{"formula": "Li2TlAsO4", "sg": "I-42m, no. 121", "xc": "GAM", "volume per atom [A^3/atom]": 14.3}
{"formula": "ZnSc4As4S", "sg": "R3m", "xc": "PET-OMat-S (machine-learned potential)", "remark": "without LO-TO splitting", "ω_max(Γ) [1/cm]": 355}
{"formula": "SrTiNb2O8", "sg": "C2/m, no. 12", "xc": "DFT-PBEsol", "formation energy per atom [eV/atom]": -2.85}
{"formula": "Al8NP7", "sg": "P-4m2, no. 115", "case": "6 GPa", "xc": "DFT-PBEsol", "remark": "without LO-TO splitting", "ω_max(Γ) [1/cm]": 593}
{"formula": "Fe2Bi2O7", "sg": "C2/m", "xc": "DFT-PBEsol", "elastic Debye temperature θD [K]": 256.5, "mean density of states in a window of roughly ±0.4 eV centred on EF [states/eV per atom]": 0.242, "near-EF spin polarization [%]": 72.57}
{"formula": "KRbNa2ZrTe4", "sg": "P2, no. 3", "xc": "DFT-HSE06", "density ρ [g/cc]": 3.224, "mean NN distance [Å]": 3.044, "a-axis lattice constant [Å]": 7.278, "lattice parameter b [Å]": 7.244, "unit cell dimension c [Å]": 8.025, "β (conventional cell) [degrees]": 109.9}
{"formula": "Ge5Si", "sg": "P21", "xc": "optB88-vdW", "electron band mass [m₀]": 0.11}
{"formula": "Ag2HgGeTe4", "sg": "I-4, no. 82", "case": "ε_biax = +1.5% in the (001) plane", "xc": "SG4", "volume per atom [A^3/atom]": 31.4}
{"formula": "TiNbIn2", "sg": "P4/mmm, no. 123", "xc": "r²SCAN-L", "remark": "doubtful: it includes the strain energy of another functional's geometry", "formation energy per atom [eV/atom]": -0.10}
{"formula": "SrLa2AlO", "sg": "P4/mmm, no. 123", "xc": "DFT-r2SCAN", "volume per atom [A^3/atom]": 26.1}
{"formula": "AuCd", "sg": "R-3m", "case": "on the lattice of AuAg", "xc": "DFT-r2SCAN", "mean density of states in a window of roughly ±0.2 eV centred on EF [states/eV per atom]": 0.276, "Fermi-surface average of vF [10⁵ m/s]": 12.69}
{"formula": "RaMgPH", "sg": "P3m1, no. 156", "xc": "DFT-PBEsol", "formation energy per atom [eV/atom]": -0.74}
{"formula": "NbCu2", "sg": "I4/mmm, no. 139", "xc": "r²SCAN+SOC", "volume per atom [A^3/atom]": 13.7}
{"formula": "Cs2MgPbCl6", "sg": "Fm-3m, no. 225", "xc": "PET-MAD-S 1.6 (machine-learned potential)", "formation energy per atom [eV/atom]": -2.04}
{"formula": "Cs2MgICl3", "sg": "Immm, no. 71", "xc": "PET-OMAD-S (machine-learned potential)", "ω_max(Γ) of the simulation cell [1/cm]": 260.9}
{"formula": "AgInTe2", "sg": "I-42m", "case": "+1% biaxial strain in the (110) plane", "expt.": "unstrained AgInTe2 (I-42d): volume = 33.02 Å³/atom (diffraction)", "xc": "DFT-PBEsol", "volume per atom [A^3/atom]": 33.5}
{"formula": "SrMgSe2", "sg": "R-3m", "xc": "DFT (LDA)", "lowest q = 0 optical phonon frequency ν_opt (minus sign if imaginary) [1/cm]": 123.2}
{"formula": "CeCuGe", "sg": "P6_3/mmc, no. 194", "case": "biaxially strained by +1.6% in the (0001) plane, cell otherwise fixed", "expt.": "unstrained CeCuGe (P63/mmc): ordered moment = 1.11 μB (for Ce, 1.5 K, neutron powder diffraction)", "xc": "r²SCAN-L", "mean density of states in a window of roughly ±0.2 eV centred on EF [states/eV per atom]": 0.827, "near-EF spin polarization [%]": 85.95, "maximum local spin moment [μB]": 0.898}
{"formula": "sodium thioarsenate", "sg": "I-43m, no. 217", "xc": "MACE-MPA-0 (machine-learned potential)", "volume per atom [A^3/atom]": 22.5}
{"formula": "CsAlC2S5O", "sg": "P1, no. 1", "xc": "DFT-PBEsol", "remark": "doubtful", "hole effective mass (harmonic mean over directions) [m₀]": 0.823}
{"formula": "Cr6AlGe", "sg": "Pm-3, no. 200", "xc": "DFT-PBEsol", "remark": "without LO-TO splitting", "ω_max(Γ) [1/cm]": 424}
{"formula": "LaAgCdAs2", "sg": "P3m1, no. 156", "xc": "PET-OMAD-S (machine-learned potential)", "Voigt–Reuss–Hill shear modulus [GPa]": 24.15, "modulus of elasticity (Hill average) [GPa]": 64.82, "elastic tensor component C11 [GPa]": 118.0, "elastic tensor component C12 [GPa]": 50.34, "elastic tensor component C13 [GPa]": 44.52, "elastic tensor component C33 [GPa]": 102.6}
{"formula": "TiPtZn", "sg": "P-3m1, no. 164", "xc": "DFT-PBEsol", "mean density of states in a window of roughly ±0.2 eV centred on EF [states/eV per atom]": 0.368, "Drude ħω_p (rms average over x, y and z) [eV]": 2.872, "basal-plane Drude plasma energy ħω_p [eV]": 3.109, "c-axis Drude plasma frequency [eV]": 2.327, "ρ0λ averaged over transport directions [10⁻¹⁶ Ω m²]": 24.25, "ab-plane ρ × λ [10⁻¹⁶ Ω m²]": 20.87}
{"formula": "CsKAgSb", "sg": "P2_1/m, no. 11", "case": "ε_biax = -1.2% in the (001) plane", "xc": "MACE-MPA-0 (machine-learned potential)", "remark": "without LO-TO splitting", "ω_max(Γ) [1/cm]": 188}
{"formula": "ScY4N5", "sg": "I4/m, no. 87", "xc": "MN12-SX", "computed direct gap Eg,dir [eV]": 1.823}
{"formula": "CaHfNb2B8", "sg": "Immm, no. 71", "xc": "DFT-PBEsol", "mean density of states in a window of roughly ±0.4 eV centred on EF [states/eV per atom]": 0.153, "Voigt–Reuss–Hill shear modulus [GPa]": 232.9, "modulus of elasticity (Hill average) [GPa]": 528.8, "Poisson's ratio (Voigt–Reuss–Hill average)": 0.135, "polycrystalline longitudinal elastic wave velocity vl [km/s]": 8.883, "S-wave velocity of the polycrystalline material [km/s]": 5.770}
{"formula": "Ag2HgSiS4", "sg": "I-42m", "xc": "DFT-PBEsol", "elastic tensor component C13 [GPa]": 60.60, "elastic tensor component C33 [GPa]": 85.29, "elastic tensor component C44 [GPa]": 22.94, "Poisson's ratio (Voigt–Reuss–Hill average)": 0.379, "polycrystalline longitudinal elastic wave velocity vl [km/s]": 4.105, "S-wave velocity of the polycrystalline material [km/s]": 1.813}
{"formula": "Au2HgGeTe4", "sg": "I-42m, no. 121", "case": "in the Au2HgSiTe4 lattice", "xc": "DFT-r2SCAN", "mean density of states in a window of roughly ±0.2 eV centred on EF [states/eV per atom]": 0.097}
{"formula": "ordered Al0.8Ga0.2P0.8As0.2", "sg": "Imm2, no. 44", "xc": "PET-OMat-S (machine-learned potential)", "Voigt–Reuss–Hill shear modulus [GPa]": 45.91, "modulus of elasticity (Hill average) [GPa]": 115.0, "Poisson's ratio (Voigt–Reuss–Hill average)": 0.253, "theoretical Vickers hardness (Hv, empirical model) [GPa]": 6.933, "polycrystalline longitudinal elastic wave velocity vl [km/s]": 6.891, "S-wave velocity of the polycrystalline material [km/s]": 3.963}
{"formula": "Hf3TiC2N2", "sg": "P4mm", "xc": "HSE12s", "computed band gap [eV]": 0.00}
{"formula": "Tl2H2I3Br", "sg": "Fmm2", "case": "+0.5% biaxial strain in the (001) plane", "xc": "HISS", "computed direct gap Eg,dir [eV]": 3.001, "energy relative to the unstrained structure [meV atom⁻¹]": 0.141, "mean in-plane stress (negative in compression) [GPa]": 0.135}
{"formula": "AgCd2GaSe4", "sg": "I-42m, no. 121", "xc": "DFT-r2SCAN", "hole effective mass (harmonic mean over directions) [m₀]": 0.277, "ω_max(Γ) of the simulation cell [1/cm]": 236.1}